First-principles data

## Na2AgTlF6 (space group R3, no. 146)
DFT-HSE06 results
remark: doubtful
calculated widest DOS gap near the Fermi level EF: 2.701 eV

## Rb2AgAsS4 (space group P-1, no. 2), neutral rubidium vacancy (V_Rb) (8-fold site), cell size N_atoms = 32
DFT-HSE06 results
calculated widest DOS gap near the Fermi level EF: 2.599 eV
calculated HOMO-LUMO gap: 0.000 eV

## HgZn3S4 (space group R3m, no. 160)
DFT-HSE06 results
calculated widest DOS gap near the Fermi level EF: 1.339 eV
calculated HOMO-LUMO gap: 1.339 eV

## Ag2CdSnS3Se (space group Cm, no. 8)
SCAN0 results
calculated widest DOS gap near the Fermi level EF: 2.026 eV
calculated HOMO-LUMO gap: 2.026 eV

## K2AuP (space group Cmcm)
DD-r2SCANH results
calculated widest DOS gap near the Fermi level EF: 1.833 eV
calculated HOMO-LUMO gap: 1.833 eV

## reidite (ZrSiO4), copper-on-silicon substitution (Cu_Si), 1 out of 4
BLYP results
calculated widest DOS gap near the Fermi level EF: 3.548 eV
calculated HOMO-LUMO gap: 0.042 eV
expt.: undoped ZrSiO4 (I41/amd): band gap = 7.1 eV (estimate from synchrotron-excited luminescence spectra)

## Cd5ZnSe5Te (space group Pmm2, no. 25), antimony-on-cadmium substitution (Sb_Cd) (site 5 of 5), 1 out of 10
DFT-HSE06 results
calculated widest DOS gap near the Fermi level EF: 1.160 eV
calculated HOMO-LUMO gap: 0.000 eV

## CdZnO2 (space group R3m, no. 160)
DFT-HSE06 results
calculated widest DOS gap near the Fermi level EF: 1.245 eV
calculated HOMO-LUMO gap: 1.245 eV

## delafossite YCuO2 (space group R-3m), Ag substituting for Cu, 1 in 7
DFT-HSE06 results
calculated widest DOS gap near the Fermi level EF: 3.967 eV
calculated HOMO-LUMO gap: 3.967 eV
expt.: undoped YCuO2 (phase not stated): optical gap = 3.5 eV

## MoTe2 (space group P-6m2, no. 187)
rVV10 results
calculated widest DOS gap near the Fermi level EF: 0.714 eV
calculated HOMO-LUMO gap: 0.714 eV
expt.: MoTe2 (phase not stated): band gap = 1.0 eV (layer-type structure)

## Na5WNO4 (space group Cmc2_1, no. 36), carbon-on-nitrogen substitution (C_N), 1 out of 4
DSH results
remark: doubtful
calculated widest DOS gap near the Fermi level EF: 2.908 eV

## CaO2 (space group C2/c, no. 15), sodium-on-calcium substitution (Na_Ca), 1 out of 18
DFT-HSE06 results
calculated widest DOS gap near the Fermi level EF: 4.735 eV
calculated HOMO-LUMO gap: 0.265 eV
net spin magnetic moment per cell: 1 Bohr magnetons
highest spin moment of any atom: 0.157 Bohr magnetons

## Cs2RbAlCl6 (space group Fm-3m, no. 225), neutral interstitial chlorine (Cl_i), cell size N_atoms = 30
DD-r2SCANH results
remark: doubtful
calculated widest DOS gap near the Fermi level EF: 4.364 eV

## Mg2Ge3O8 (space group P6_3mc, no. 186), copper-on-magnesium substitution (Cu_Mg) (4-fold site), 1 out of 4
B1WC results
calculated widest DOS gap near the Fermi level EF: 2.337 eV
calculated HOMO-LUMO gap: 0.000 eV
net spin magnetic moment per cell: 1 Bohr magnetons
highest spin moment of any atom: 0.623 Bohr magnetons

## Ga4Al4As5Sb3 (space group P3m1, no. 156), zinc-on-gallium substitution (Zn_Ga) (site 2 of 4), 1 out of 12
MN15 results
calculated widest DOS gap near the Fermi level EF: 1.175 eV
calculated HOMO-LUMO gap: 0.000 eV

## RbGeO6I (space group P312, no. 149)
GW (G0W0 from PBEsol) results
calculated widest DOS gap near the Fermi level EF: 5.308 eV
calculated HOMO-LUMO gap: 5.308 eV